{"formula": "dysprosium palladium gold silicide (DyPdAuSi₂)", "sg": "I4̄m2, tetragonal", "xc": "r2SCAN meta-GGA", "calculated density [g/cm^3]": 9.91, "E_hull (compound itself excluded from the hull) [meV per atom]": -16, "density of states at the Fermi energy [per eV per atom]": 0.29}
{"formula": "Zn3H4Te3", "sg": "R-3c", "xc": "r2SCAN meta-GGA", "magnetization M [μ_B/atom]": 0.0}
{"formula": "Mg₃TeO₆", "sg": "R3, rhombohedral", "measured": "Mg3TeO6 (rhombohedral Mg3TeO6 type, R-3): density 4.47 g/cm³ (X-ray density)", "xc": "r2SCAN meta-GGA", "calculated density [g/cm^3]": 4.65, "E_hull (compound itself excluded from the hull) [meV per atom]": 10, "cohesive energy [eV atom⁻¹]": 4.77}
{"formula": "barium silicide (Ba₅Si₃)", "sg": "I4/mcm, tetragonal", "case": "(001) facet", "xc": "DFT (PBE)", "surface energy [J m-2]": 0.5}
{"formula": "Pb2Sn(PO4)2", "sg": "C2/c", "xc": "vdW-DF3-opt2", "calculated density [g/cm^3]": 6.67, "E_hull (compound itself excluded from the hull) [meV per atom]": 20}
{"formula": "Ga-doped Si (10^20.4 cm⁻³) grown at 1200 °C", "xc": "HSE (25% exact exchange in Si, 33% in Ge) defect energies with mass action", "log₁₀ of the free-hole density nh in cm⁻³": 20.40, "log10 of the solid solubility limit in atoms/cm³": 20.06, "supersaturation Δμ [eV]": 0.211}
{"formula": "lithium copper niobium sulfide (LiCuNb₂S₄)", "sg": "R3̄m, rhombohedral", "xc": "r2SCAN meta-GGA", "calculated density [g/cm^3]": 4.71, "cohesive energy [eV atom⁻¹]": 4.96}
{"formula": "MgSb₂O₆", "sg": "P3̄1m, trigonal", "measured": "MgSb2O6 (P42/mnm): volume 10.97 Å³/atom (diffraction)", "xc": "r2SCAN meta-GGA", "atomic volume [Å³/atom]": 12}
{"formula": "half-Heusler IrHfSb", "xc": "r2SCAN+D4", "calculated band-gap energy [eV]": 1.4}
{"formula": "HfO2: polar orthorhombic HfO2 with 2 O, 1 Zr and 2 H added, and 1 Hf removed, in charge state +2, structure 608dba", "xc": "PBEsol", "energy change from the start [eV]": -0.15}
{"formula": "hBN:C,O,Be [C_B at (0,0), (1,-1), (2,0) + C_N at (-1,-1), (0,0), (1,-1) + O_N at (-1,-2) + Be_B at (0,-1), strain ε = (−1%, −1%)]", "xc": "ΔSCF with r2SCAN (spin-purified singlet)", "zero-phonon line [eV]": 1.815}
{"formula": "ScOI", "sg": "R3̄m, rhombohedral", "xc": "r2SCAN+rVV10", "magnetization M [μ_B/atom]": 0.0}